| crystal | symmetry | observed | functional | static permittivity |
|---|---|---|---|---|
| beta-V2O5 | - | V2O5 (Pmmn): static permittivity 14 | r2SCAN+rVV10 | 29 |
| As2 Na6 S7 | R3 | - | DFT-r2SCAN | 9 |
| Na1 O3 Rb1 Si1 | Aea2 | - | DFT-r2SCAN | 6 |
| 2H-CuAlO2 | - | CuAlO2 (R-3m): static permittivity 5.5 (single crystal, along c, polarized infrared reflectance) | DFT-r2SCAN | 9 |